Simulation summary

Hg2S3Zn in Cc by r²SCAN+rVV10 -> ΔEf -0.45 eV per atom
AlGa3Nb12O36 in Cm by r²SCANh -> calculated band gap including spin-orbit coupling 3.92 eV, mass per unit volume 5.17 g cm⁻³, signed distance to the hull of all other phases (positive above) 102 meV per atom
CuIn5Te8 in C2 by HSE -> calculated bandgap 0.96 eV [measured: CuIn5Te8 (alloy, I-42m): band gap = 0.94 eV (UV-vis absorption)]
Cu8Si in Cmcm by r²SCAN -> incompressibility 166 GPa